At the HSE level, InS (space group P2/m) shows a theoretical Eg (direct) of 2.47 eV and a theoretical SOC-corrected band gap of 2.22 eV. Experimentally, InS (orthorhombic, Pnnm) has a smallest direct gap of 2.58 eV (single crystal, 10 K, optical absorption) and a band gap of 2.07 eV (4.2 K). According to HSE, orthorhombic GeRaSr (space group Pnma) has a theoretical Eg (direct) of 0.36 eV and a theoretical SOC-corrected band gap of 0.38 eV. According to HSE, cubic Bi2CCa6 (space group Fm-3m) has a theoretical Eg (direct) of 1.17 eV. At the HSE level, tetragonal Cs3H5Mn (space group I4/mcm) shows a theoretical Eg (direct) of 3.45 eV. At the HSE level, Cu5Ga2Al3O10 (space group R-3m) shows a theoretical Eg (direct) of 3.90 eV. According to HSE, hexagonal CaCuP (space group P63/mmc) has a theoretical Eg (direct) of 1.35 eV. According to HSE, rhombohedral HfKN3ORbTa (space group R3m) has a theoretical Eg (direct) of 2.85 eV. According to HSE, monoclinic Lu2O7Sn4 (space group P21) has a theoretical Eg (direct) of 2.62 eV and a theoretical SOC-corrected band gap of 2.58 eV. At the HSE06+D3 level, tetragonal ordered Hg0.5Zn0.5S (space group I-42d) shows a theoretical Eg (direct) of 1.72 eV, a theoretical SOC-corrected band gap of 1.71 eV, a theoretical density of 6.28 g/cm3 and a signed distance to the hull of all other phases (positive above) of 8 meV/atom. According to HSE, triclinic HgS2Tl2 (space group P-1) has a theoretical Eg (direct) of 1.43 eV. According to HSE, orthorhombic AgAs2Ga2InS2 (space group Pmc21) has a theoretical Eg (direct) of 1.25 eV, a theoretical SOC-corrected band gap of 1.21 eV, a theoretical density of 5.02 g/cm3 and a signed distance to the hull of all other phases (positive above) of 18 meV/atom. At the HSE level, tetragonal Gd2O2Te (space group I4/mmm) shows a theoretical Eg (direct) of 2.33 eV and a theoretical SOC-corrected band gap of 1.96 eV. According to HSE, triclinic PSe4Y (space group P-1) has a theoretical Eg (direct) of 2.06 eV. At the r²SCAN level, half-Heusler GeIrNb shows a theoretical Eg (direct) of 1.48 eV. According to HSE, MgAlSbTe (space group Pna21) has a theoretical Eg (direct) of 2.40 eV, a theoretical density of 3.94 g/cm3 and a signed distance to the hull of all other phases (positive above) of 113 meV/atom. According to HSE, rhombohedral IrRhSe3 (space group R-3) has a theoretical Eg (direct) of 1.04 eV.